Calculated properties

crystal & space group & system & method & remark & highest-frequency Γ mode without LO–TO splitting [1/cm] & lab value \\
\hline
wurtzite AlN & P63mc & -2% biaxial strain in the (0001) plane & DFT (PBE) & without LO-TO splitting & 723 & AlN (F-43m): highest zone-centre phonon 646 cm⁻¹ (film, infrared spectroscopic ellipsometry) \\
ZrAgZnC₂ & I-4m2, #119 & pressure: 6 GPa & DFT-LDA & without LO-TO splitting & 716 & - \\
LiGaAsCl & I2₁2₁2₁, #24 & - & PET-MAD-S 1.6+D3(BJ) (machine-learned potential) & without LO-TO splitting & 347 & - \\
TaNbP₂ & Imm2, #44 & - & PET-OMAD-S (machine-learned potential) & without LO-TO splitting & 380 & - \\
Zr₄CoAg & I422, #97 & - & MACE-MPA-0 (machine-learned potential) & without LO-TO splitting & 208 & - \\
Zn4HgTe5 & Imm2 & - & DFT (PBE) & without LO-TO splitting & 177 & - \\
Ta₂C₃ & Pnma, #62 & - & PET-OMAD-S (machine-learned potential) & without LO-TO splitting & 1306 & - \\
Mg₃ZnSe₄ & Pm-3m, #221 & - & SevenNet-0 (machine-learned potential) & without LO-TO splitting & 204 & - \\
HfAgGe & I4/mmm, #139 & - & PET-MAD-S 1.6 (machine-learned potential) & without LO-TO splitting & 218 & - \\
hexagonal gallium phosphide & - & - & DFT (PBE) & without LO-TO splitting & 354 & GaP (F-43m): highest zone-centre phonon 366 cm⁻¹ (300 K, infrared reflectivity) \\
cadmium telluride & - & +1.5% biaxial strain parallel to (001) & DFT-LDA & without LO-TO splitting & 149 & unstrained CdTe (F-43m): highest zone-centre phonon 141 cm⁻¹ (Raman scattering) \\
zinc oxide & - & ε = +1.5% along [11-20], all other strain components zero & DFT (PBEsol) & without LO-TO splitting & 519 & unstrained ZnO (P63mc): highest zone-centre phonon 551.7 cm⁻¹ (single crystal, 10 K, inelastic neutron scattering) \\